{"formula": "Sc₃NiCu₂", "sg": "Cmmm", "case": "(0 1 0)-oriented surface, thickness t = 20.2 Å", "xc": "DFT (LDA)", "remark": "doubtful: it includes the strain energy of another functional's geometry", "surface energy γ [J m-2]": 1.48}
{"formula": "BeGaSiN₃", "sg": "Cc", "xc": "DFT-HSE06", "electron band mass [m_e]": 0.37}
{"formula": "BaScAu", "sg": "P4/nmm", "case": "(1 0 0)-oriented surface, thickness t = 9.6 Å", "xc": "DFT-HSE06", "E_vac − E_F [eV]": 2.41}
{"formula": "BaAg₂Sn₃", "sg": "P6/mmm", "case": "neutral V_Ba, 36-atom simulation cell", "xc": "DFT-r2SCAN", "DOS near E_F (about ±0.4 eV) [states/eV per atom]": 0.345}
{"formula": "MoGaO₄", "sg": "I4₁md", "case": "(1 1 0)-oriented surface, thickness t = 6.9 Å", "xc": "HSE03", "net magnetization [Bohr magnetons per atom]": 0.17}
{"formula": "BaIrGe3", "sg": "I4mm", "case": "Ga substituting for Ge (4-fold site), 1 in 15", "xc": "optB88-vdW", "remark": "doubtful: it includes the strain energy of another functional's geometry", "ΔE_sub [eV]": -0.01}
{"formula": "NbPtGe", "sg": "P-6m2", "xc": "DFT-HSE06", "calculated band gap [eV]": 0.00, "measured": "NbPtGe (Pnma): band gap 0 eV (metallic, no gap)"}
{"formula": "TiSe₂ (titanium(IV) selenide)", "sg": "Fd-3m", "case": "(0 0 1)-oriented surface, thickness t = 7.5 Å", "xc": "DFT-r2SCAN", "electron affinity χ [eV]": 5.55}
{"formula": "SiGe", "sg": "Pmmn", "case": "Al_Si, 1/16 substitution", "xc": "DFT-HSE06", "calculated largest eigenvalue gap in the neighborhood of the Fermi level [eV]": 0.599, "calculated occupied-unoccupied gap [eV]": 0.000, "measured": "Si0.5Ge0.5 (alloy, amorphous): optical gap 1.43 eV (film, hydrogenated a-Si,Ge:H, about 50 at.% Ge, magnetron sputtered, Tauc plot)"}
{"formula": "LaRuGe", "sg": "P4/nmm", "case": "(1 0 0)-oriented surface, thickness t = 17.2 Å", "xc": "DFT-HSE06", "remark": "doubtful: it includes the strain energy of another functional's geometry", "surface energy γ [J m-2]": 1.23}
{"formula": "Cu₄GaTe₅", "sg": "R3m", "xc": "DFT-r2SCAN", "calculated band gap [eV]": 0.00}
{"formula": "ICl", "sg": "Cm", "case": "S substituting for Cl (2-fold site), 1 in 16", "xc": "vdW-DF-cx", "M_tot per cell [μ_B]": 1, "maximum local spin moment [μ_B]": 0.482}
{"formula": "LiCaGaF₆", "sg": "P312", "xc": "r2SCAN+D3(BJ)-ATM+SOC", "electron band mass [m_e]": 0.61}
{"formula": "CoNiCuAl₃", "sg": "P4mm", "xc": "DFT-r2SCAN", "a-axis length [angstrom]": 2.875, "cell parameter along the c axis [angstrom]": 8.707}
{"formula": "SrIrNiZn", "sg": "R3m", "case": "neutral V_Sr, vs. pure elements, 32 atoms/cell", "xc": "MACE-MPA-0 (machine-learned potential)", "E_f [eV]": 2.61}
{"formula": "Cs3RbSe12", "sg": "P1", "xc": "PET-OMat-S (machine-learned potential)", "volume per atom [Å^3/atom]": 38.1}